Simulation summary

PBEsol run on ordered Ba₀.₅Sr₀.₅PtAs (P-3m1, #164), -2% uniaxial strain along [11-20] finished: lattice parameter a = 4.284 Å, c = 9.286 Å, crystallographic density Dx = 8.744 g cm⁻³, nearest-neighbor distance averaged over all atoms = 2.748 Å, d_min(Pt–first shell) = 2.450 Å, maximum first-shell bond length around platinum = 2.465 Å
PBE+D3(BJ) run on W₃HfS₈ (P-6m2, #187), -1% biaxial strain in the (0001) plane finished: lattice parameter a = 3.202 Å, c = 24.25 Å, crystallographic density Dx = 7.606 g cm⁻³, nearest-neighbor distance averaged over all atoms = 2.432 Å, d_min(Hf–first shell) = 2.478 Å, maximum first-shell bond length around hafnium = 2.478 Å
PBE run on ordered Mg₀.₄Cd₀.₄Hg₀.₂Se (P3m1, #156), +1.5% biaxial strain in the (11-20) plane finished: lattice parameter a = 4.383 Å, c = 35.76 Å, crystallographic density Dx = 4.925 g cm⁻³, nearest-neighbor distance averaged over all atoms = 2.657 Å, d_min(Se–first shell) = 2.616 Å, maximum first-shell bond length around selenium = 2.730 Å
LDA run on TlSe-type TlInTe₂ (I4/mcm, #140), -1% biaxial strain in the (110) plane finished: lattice parameter a = 8.267 Å, c = 6.967 Å, crystallographic density Dx = 8.014 g cm⁻³, nearest-neighbor distance averaged over all atoms = 2.966 Å, d_min(Te–first shell) = 2.798 Å, maximum first-shell bond length around tellurium = 2.803 Å; vs lab value: unstrained TlInTe2 (I4/mcm): a = 8.494 Å
LDA run on In₄AlGaN₃P₃ (P3m1, #156) finished: lattice parameter a = 3.684 Å, c = 36.66 Å, crystallographic density Dx = 5.324 g cm⁻³, nearest-neighbor distance averaged over all atoms = 2.157 Å
PBE run on HfZr3O8 (I-42m) finished: lattice parameter a = 5.109 Å, c = 10.54 Å, crystallographic density Dx = 7.000 g cm⁻³, nearest-neighbor distance averaged over all atoms = 2.068 Å, d_min(Hf–first shell) = 2.058 Å, maximum first-shell bond length around hafnium = 2.058 Å
PBE+D3(BJ) run on ordered Nb₀.₅Ta₀.₅S₂ (R3m, #160), at 1.5 GPa finished: lattice parameter a = 3.284 Å, c = 34.85 Å, crystallographic density Dx = 6.152 g cm⁻³, nearest-neighbor distance averaged over all atoms = 2.459 Å, mean distance between the tantalum site and the 6 closest atoms = 2.461 Å
PBE run on Mg₄Zn₃O₇ (Imm2, #44), +3% biaxial strain in the (010) plane finished: lattice parameter a = 3.126 Å, unit-cell edge length b = 4.177 Å, c = 21.86 Å, crystallographic density Dx = 4.716 g cm⁻³, nearest-neighbor distance averaged over all atoms = 2.089 Å, d_min(O–first shell) = 2.088 Å
PBEsol run on Fe₂CoNi (Pmmm, #47), -1% uniaxial strain along [010] finished: lattice parameter a = 2.502 Å, unit-cell edge length b = 3.463 Å, c = 5.031 Å, crystallographic density Dx = 8.738 g cm⁻³, nearest-neighbor distance averaged over all atoms = 2.477 Å, d_min(Co–first shell) = 2.476 Å
r2SCAN run on Y₂AlN₃ (P-3m1, #164), at 8 GPa finished: lattice parameter a = 3.253 Å, c = 7.867 Å, crystallographic density Dx = 5.684 g cm⁻³, nearest-neighbor distance averaged over all atoms = 2.262 Å, mean distance between the yttrium site and the 6 closest atoms = 2.356 Å
r2SCAN run on Ag₂Cu₃InSn₂ (Pm, #6), +2% biaxial strain in the (100) plane finished: lattice parameter a = 5.263 Å, unit-cell edge length b = 4.276 Å, c = 6.595 Å, crystallographic density Dx = 8.581 g cm⁻³, nearest-neighbor distance averaged over all atoms = 2.653 Å, d_min(Cu–first shell) = 2.516 Å
PBE run on Mn₂Cu₇P₃ (P-3c1, #165) finished: lattice parameter a = 6.928 Å, c = 7.316 Å
PBE run on WReO6 (P4/mmm), at 5 GPa finished: lattice parameter a = 3.788 Å, c = 7.579 Å, crystallographic density Dx = 7.117 g cm⁻³, nearest-neighbor distance averaged over all atoms = 1.887 Å, d_min(W–first shell) = 1.894 Å, maximum first-shell bond length around tungsten = 1.915 Å
r2SCAN+D3(BJ) run on TiSn₂S₄Se₂ (P3m1, #156) finished: lattice parameter a = 3.635 Å, c = 17.90 Å, crystallographic density Dx = 4.633 g cm⁻³, nearest-neighbor distance averaged over all atoms = 2.552 Å, d_min(Ti–first shell) = 2.448 Å, maximum first-shell bond length around titanium = 2.595 Å
PBE run on GeSb₂Te₄ (I-4m2, #119) finished: lattice parameter a = 6.116 Å, c = 12.12 Å, crystallographic density Dx = 6.053 g cm⁻³, nearest-neighbor distance averaged over all atoms = 3.027 Å; vs lab value: GeSb2Te4 (stable, layered, R-3m): density = 6.467 g/cm³ (calculated from lattice parameters)
PBEsol run on Ba₅P₄ (Pnma, #62) finished: lattice parameter a = 8.286 Å, unit-cell edge length b = 16.42 Å, c = 8.375 Å, crystallographic density Dx = 4.724 g cm⁻³, nearest-neighbor distance averaged over all atoms = 2.982 Å, d_min(Ba–first shell) = 3.162 Å; vs lab value: a = 8.33, b = 16.503, c = 8.405 Å (diffraction, on the paper's own axes)